Simulation summary

When Na2AuScF6 (space group Fm-3m) is calculated with PBE+rVV10L, the calculated band gap is 0.76 eV. When WMoRuCo (space group Pmmm, no. 47) (at the lattice parameters of NbMoRuCo) is calculated with DFT-PBE, the calculated band gap is 0.00 eV. When Ta2V3Si (space group P63/mmc) (+4.5% biaxial strain in the (0001) plane, other dimensions held) is calculated with DFT-PBE, the calculated band gap is 0.00 eV. When ThPt2Si2 (space group I4/mmm, no. 139) (-3.6% (100) biaxial strain) is calculated with DFT (LDA), the calculated band gap is 0.00 eV. We ran DFT (LDA) on Nb3Mo3AgAl (space group Pmm2, no. 25) (+2.4% uniaxial strain parallel to [010]) and found that its calculated band gap is 0.00 eV. When Li2TaNbO6 (space group R3, no. 146) is calculated with HSE06@PBE, the calculated band gap is 6.02 eV. We ran DFT-PBEsol on CsSnBr3 (cesium tin bromide) (space group Pm-3m, no. 221) (at the lattice parameters of CsSnI3) and found that its calculated band gap is 1.11 eV. We ran DFT (LDA) on a two-dimensional crystal of BiSbTe3 (in-plane uniaxial ε = +0.75%, ⊥ shortest lattice translation) and found that its calculated band gap is 0.64 eV. As measured, unstrained Te (P3121) has a band gap of 0.33 eV. When trigonal Te (space group P3121) (+1.5% biaxial strain in the (0001) plane) is calculated with hybrid DFT (HSE06) (remark: doubtful: the step to a band edge, which was taken from another method's bands, may not hold here), the calculated band gap is 0.41 eV. We ran PBE+D3(BJ) on VSnSe4 (space group P-3m1, no. 164) (at the lattice parameters of TaSnSe4) and found that its calculated band gap is 0.00 eV. When Ta2MoC3 (space group P-3m1, no. 164) is calculated with WC, the calculated band gap is 0.00 eV. We ran rSCAN on GaTaC2 (space group P3m1) and found that its calculated band gap is 0.00 eV.